First-principles data

CrSb2Se6 (space group R3) by PET-OMat-S (machine-learned potential) (remark: doubtful: it includes the strain energy of another functional's geometry) -> ΔHf -0.2 eV/atom
hexagonal-diamond Ge (space group P63/mmc) by PET-MAD-S 1.6 (machine-learned potential) (remark: without LO-TO splitting) -> ω_max(Γ) 290 cm-1; vs experiment: highest zone-centre phonon = 299 cm⁻¹ (4-layer polytype, powder, Raman)